Within SOGGA, Nb2ScO6 (space group P21) is found to have a DOS near EF (about ±0.4 eV) of 0.401 states/eV per atom.

Within SevenNet-l3i5 (machine-learned potential), Ga3In4P6Sb (space group R3m) (remark: without LO-TO splitting) is found to have a top zone-centre optical mode of 355 cm-1.

HgCd5STe5 (space group Pmm2) was studied in MVS, where its electron band mass equals 0.15 m0.

VHf3Se8 (space group R-3m) was studied in rev-vdW-DF2 (remark: doubtful), where its magnetic moment per atom equals 0.1 μB/atom.

Ga2AlN2P (space group Imm2) was studied in PBEsol, where its polycrystalline shear modulus in the Voigt-Reuss-Hill approximation equals 78.50 GPa, its Young's modulus (Voigt–Reuss–Hill average) equals 198.3 GPa, its ν (Hill average) equals 0.263, its empirically predicted hardness HV equals 11.85 GPa, its polycrystalline longitudinal sound velocity equals 7.318 km s⁻¹ and its shear sound speed (polycrystalline) equals 4.149 km s⁻¹.

Within PBEsol, Ni12PtFeCo4 (space group P-1) (-2% uniaxial strain along [100]) is found to have a distance from Ni to its farthest first-shell neighbor of 2.633 angstrom and an average lateral strain of 0.610 %.

LuHfIn (space group P4/nmm) was studied in MACE-MPA-0 (machine-learned potential), where its stiffness matrix element C44 equals 20.70 GPa, its ν (Hill average) equals 0.327, its polycrystalline longitudinal sound velocity equals 3.485 km s⁻¹, its shear sound speed (polycrystalline) equals 1.767 km s⁻¹ and its Debye characteristic temperature from elastic data equals 201.5 K.

Within MACE-MPA-0 (machine-learned potential), W (-1% uniaxial strain along [110]) is found to have an E(ε) − E(0) of 1.988 meV/atom and a stress along the uniaxial loading direction (positive for tension) of -3.991 GPa.

Experimentally, FeBiO3 (R3c) has an ordered moment of 3.9 μB (for Fe, give or take 0.2, including the spin that spreads onto neighbouring oxygen, at 5 K, by inelastic neutron scattering, on a single crystal). Within r²SCAN, rhombohedral FeBiO3 is found to have a maximum atom-resolved spin moment of 3.956 μ_B.

MgInCoCl6 (space group P312) was studied in vdW-DF2, where its electron band mass equals 1.94 m0.

Se2S (space group P1) was studied in rev-vdW-DF2 (remark: doubtful), where its direction-averaged hole mass mh (harmonic mean) equals 0.650 m0.

GaSF (space group P3m1) (at 0.5 GPa) was studied in LDA, where its electron band mass equals 0.26 m0.

Within PBEsol, AlCu2BS4 (space group P1) is found to have an electron band mass of 0.48 m0.

Within optB88-vdW, InWOBr4 (space group C2/m) (-1.5% biaxial strain in the (100) plane) is found to have a DOS near EF (about ±0.2 eV) of 0.804 states/eV per atom.

Within SOGGA, GaInCuAgSe4 (space group I-4) (+3% biaxial strain in the (100) plane) is found to have a V/N of 24 Å^3/atom.

Within r²SCAN+D3(BJ), GaAs5Se6Te3 (space group P3m1) (+3% biaxial strain in the (0001) plane) is found to have a V/N of 25 Å^3/atom.

Within PBEsol, Li2InGaSe2Te2 (space group C2) is found to have a mass per unit volume of 4.608 g/cc, a mean NN distance of 2.535 angstrom, a lattice parameter a of 8.699 angstrom, a cell length b of 11.66 angstrom, a lattice constant c of 6.025 angstrom and a β angle of the conventional unit cell of 133.8 deg.

Mo3Ru3Ga2 (space group R3m) (+2% biaxial strain in the (0001) plane) was studied in mBEEF, where its calculated band gap equals 0.0 eV.

Na3Sr3Sb2Bi (space group P-62m) was studied in revM06, where its V/N equals 32 Å^3/atom.

Within MACE-MPA-0 (machine-learned potential), PuZn2 (space group Fd-3m) is found to have a formation enthalpy of -0.2 eV atom⁻¹.

CoPt2TiGe2 (space group P-6m2) (at 9 GPa) was studied in HSE06, where its magnetic moment per atom equals 0.3 μB/atom.

Within HISS, Lu2NBi (space group P4/nmm) (remark: doubtful: the k-points may have missed a band edge, or a crossing of bands) is found to have a calculated smallest valence-to-conduction band gap at the same k-point of 0.159 eV.

Al4GaPAs4 (space group Imm2) was studied in PET-OMAD-S (machine-learned potential), where its V/N equals 22 Å^3/atom.

Within BEEF-vdW, Ga3Cd (space group Cmmm) (+2% uniaxial strain along [010]) is found to have a calculated band gap of 0.0 eV.

Within revTPSS, Al4Co2TaTi (space group Pmm2) (+1.5% biaxial strain in the (010) plane) is found to have a DOS near EF (about ±0.2 eV) of 0.452 states/eV per atom.

Fe3Cr5Mn3Si5 (space group R3m) was studied in r²SCAN+rVV10 (remark: doubtful), where its magnetic moment per atom equals 1.0 μB/atom.

ZrGeSi2O8 (space group P3) was studied in r²SCAN, where its formation enthalpy equals -2.8 eV atom⁻¹.

Within SevenNet-0 (machine-learned potential), ZnCoRhTi (space group F-43m) is found to have a formation enthalpy of -0.5 eV atom⁻¹.

Within WC, AgGa2PSe2 (space group I-4m2) (+1% biaxial strain in the (001) plane, other dimensions held) is found to have a calculated band gap of 0.2 eV.

Within PBEsol+SOC, Eu2H3Cl (space group P-3m1) (+2.4% biaxial strain in the (0001) plane) is found to have a magnetic moment per atom of 2.3 μB/atom.

Within DD-RSH-CAM, Ca2K3F7 (space group I4/mmm) is found to have a strong-absorption onset (α = 10 μm⁻¹) of 13.04 eV, a R(589 nm) of 1.796 %, an optical constant n at 589 nm of 1.310, an optical constant k at λ = 589 nm of 0.000, an optical constant n at 193 nm of 1.335 and an optical constant k at λ = 193 nm of 0.000.

Within SG4, Al3Ga2O8 (space group C2/m) (-1.5% uniaxial strain along [100]) is found to have a DOS near EF (about ±0.4 eV) of 0.383 states/eV per atom.